DFT results

Mn6AlGaC2 in Fm-3m, -1.6% uniaxial strain along [111] by PBE (remark: doubtful) → density of states within about 0.2 eV of the Fermi energy 0.710 states/eV per atom
Fe1 Se1 Te1 in Pmn21 by PBEsol (remark: without LO-TO splitting) → ω_max(Γ) 296 cm^-1
CoNi4Si10 in I4/mmm, -1% biaxial strain in the (001) plane by PBE → atomic volume 13.2 Å³ per atom
Ga3 S2 Se1 in C2/m by PBE+D3(BJ) → unit-cell parameter a 19.00 angstrom, length of lattice vector b 3.663 angstrom, length of lattice vector c 8.068 angstrom, ρ 4.313 g cm⁻³, mean distance to the closest neighbouring atom 2.368 angstrom, conventional-cell β 104.9 °
CoCu in Cmmm, at 10 GPa by vdW-DF-cx → total magnetic moment per atom 0.77 μB/atom
Cr1 Ga1 Mn2 N1 in P4/mmm, ε_biax = -3% in the (001) plane by LDA → atomic volume 9.8 Å³ per atom
Hf1 O5 W1 in I4mm, under an applied pressure of 6 GPa by PBE → unit-cell parameter a 5.308 angstrom, length of lattice vector c 9.320 angstrom, ρ 5.594 g cm⁻³, mean distance to the closest neighbouring atom 1.857 angstrom, smallest first-neighbour distance of oxygen 1.802 angstrom, maximum first-shell bond length around oxygen 2.002 angstrom
pyrite-type IrTe2 by PET-MAD-S 1.6 (machine-learned potential) → atomic volume 23.2 Å³ per atom [experimental value: IrTe2 (C2): volume = 23.77 Å³/atom (100 K, diffraction)]